According to r²SCAN+rVV10, Ca3AsN (Pnma) has a volume of 21.1 Å³ per atom. In experiments on it, the volume is 21.45 Å³/atom (diffraction).
At the r²SCAN+rVV10 level, Ga$_2$AlTe$_3$ (C2/m) shows a volume of 30.9 Å³ per atom.
At the r²SCAN+rVV10 level, K2ZnTe2 (Ibam) shows a volume of 34.7 Å³ per atom.
At the DFT (r2SCAN) level, Pd$_3$Se$_8$ (R$\bar{3}$) shows a volume of 21.5 Å³ per atom.
According to DFT (r2SCAN), Na4SiO4 (P-1) has a volume of 12.6 Å³ per atom. In experiments on Na4SiO4 (P-1), the volume is 12.71 Å³/atom (diffraction).
At the DFT (r2SCAN) level, ordered TbTe$_{0.5}$S$_{0.5}$ (R3m) shows a volume of 25.1 Å³ per atom.
According to DFT (r2SCAN), Cs$_2$HgSnSe$_4$ (I$\bar{4}$2m) has a volume of 34.3 Å³ per atom.
At the r²SCAN+U level, Hf2MoO6 (P-1) shows a volume of 11.2 Å³ per atom.
At the DFT-PBEsol level, ullmannite-type PdSbTe shows a volume of 23.2 Å³ per atom. Experimentally, PdSbTe (P213) has a volume of 23.27 Å³/atom (diffraction).
At the DFT (r2SCAN) level, ErMnAl (Imma) shows a volume of 19.4 Å³ per atom.
At the rev-vdW-DF2 level, Sn$_5$Te$_6$ (R$\bar{3}$m) shows a volume of 32.2 Å³ per atom.
According to DFT-PBEsol, Sm2FeGe4 (Amm2) has a volume of 19.4 Å³ per atom.
At the DFT (r2SCAN) level, potassium dititanate (C2/m) shows a volume of 15.6 Å³ per atom.
At the r²SCAN+rVV10 level, InGeSe (R$\bar{3}$m) shows a volume of 27.3 Å³ per atom.
According to DFT (r2SCAN), MgGa$_2$HfN$_4$ (I$\bar{4}$2m) has a volume of 12.6 Å³ per atom.
According to DFT (r2SCAN), Mn$_8$Ge (I4/mmm) has a volume of 14.3 Å³ per atom.